First-principles data

According to a test of r2SCAN's magnetic order (no splitting calculated), CrVO4-type VPO4 [Cmcm] has a mean AM spin splitting at the HSE06 level of 0.000 eV.
According to r2SCAN+U, Rb2NaCoCl6 [Immm, #71] has a max. atomic moment of 2.99 Bohr magnetons, a μ_0M of 0.00 T and an E(lowest non-FM order) − E(FM) of -10 meV per magnetic atom.
According to r2SCAN meta-GGA, perovskite SrRhO3 [Pnma, #62] has an average volume per atom of 12.1 Å3/atom.
At the r2SCAN meta-GGA level, thallous hexafluorophosphate [Pa-3, #205] shows an average volume per atom of 14.9 Å3/atom. When it is measured, the volume is 15.64 Å³/atom (diffraction).
At the r2SCAN meta-GGA level, CaEuPb [Pnma, #62] shows an average volume per atom of 34.2 Å3/atom.
At the r2SCAN meta-GGA level, LaPtAu [Pnma, #62] shows an enthalpy of formation of -1.04 eV atom⁻¹.
According to r2SCAN meta-GGA, NaLiB2O4 [P21] has a density of 2.29 g cm⁻³, an energy above the convex hull of competing phases of 69 meV/atom and a cohesive energy of 5.73 eV atom⁻¹.
According to DFT (PBE), Cs3TlTeS [Pmn21, #31] has an average volume per atom of 45.6 Å3/atom.
According to r2SCAN meta-GGA, UOsAl [Cmcm, #63] has a density of 14.34 g cm⁻³, a cohesive energy of 6.13 eV atom⁻¹ and a density of states at the Fermi energy of 0.999 per eV per atom.
According to rev-vdW-DF2, 2H-tantalum(IV) selenide [P63/mmc, #194] has an enthalpy of formation of -0.81 eV atom⁻¹.
At the r2SCAN meta-GGA level, Na5SbO5 [C2/m, #12] shows an enthalpy of formation of -1.70 eV atom⁻¹.
According to r2SCAN+rVV10, CaFeB [P4/nmm, #129] (remark: the magnetic order is undecided) has a max. atomic moment of 1.15 Bohr magnetons, a μ_0M of 0.23 T, a magnitude of the spin polarisation P at the Fermi energy of 79 % and an E(lowest non-FM order) − E(FM) of 4 meV per magnetic atom.
According to DFT (PBE), caustic soda [C2/c, #15] has a density of 1.88 g cm⁻³, an energy above the convex hull of competing phases of 21 meV/atom and a cohesive energy of 3.46 eV atom⁻¹. In the lab, NaOH (Cmcm) shows a density of 2.03 g/cm³ and a cohesive energy of 999.75 kJ/mol, or 3.4539 eV per atom (enthalpy of atomisation at 298.15 K).
According to r2SCAN meta-GGA, RbCr(CO3)2 [R-3, #148] has a theoretical smallest valence-to-conduction band separation at the same k-point of 2.90 eV.
At the r2SCAN meta-GGA level, YClF2 [Cmcm, #63] shows a density of 4.28 g cm⁻³.
According to DD-r2SCANH with spin-orbit coupling, chalcopyrite cadmium silicon diarsenide [I-42d, #122] has an E_g^dir − E_g (DD-r2SCANH) of 0.00 eV.
According to r2SCAN+U, ε-FeO(OH) [Pmn21] has a max. AM spin splitting of 0.42 eV, a mean altermagnetic band splitting of 0.085 eV and an altermagnetic (AM) stabilisation energy ΔE = min(E_non-AM) − min(E_AM) of 39.1 meV per magnetic atom.
At the r2SCAN meta-GGA level, Li2TlBO4 [I-42m, #121] shows a net spin moment of 0.00 μB/atom.
At the r2SCAN meta-GGA level, V2O3H(OH)2 [C2/m, #12] shows an average volume per atom of 8.4 Å3/atom.
According to r2SCAN meta-GGA, Gd2Bi [I4/mmm, #139] has an enthalpy of formation of -0.81 eV atom⁻¹.
According to DFT (PBE), UAuSi [P63/mmc] has a density of 12.30 g cm⁻³, a cohesive energy of 4.87 eV atom⁻¹ and a density of states at the Fermi energy of 1.86 per eV per atom.
According to HSE06 hybrid DFT, KZnAs [P63/mmc, #194] has a theoretical bandgap energy of 1.24 eV.
At the HSE06 hybrid DFT level, Ag2InAlSe4 [I-4] shows a theoretical smallest valence-to-conduction band separation at the same k-point of 1.61 eV.
According to r2SCAN+rVV10, U2PN [P63/mmc] has a max. atomic moment of 1.84 Bohr magnetons, a μ_0M of 0.00 T, a magnitude of the spin polarisation P at the Fermi energy of 0.0 % and an E(lowest non-FM order) − E(FM) of -44 meV per magnetic atom.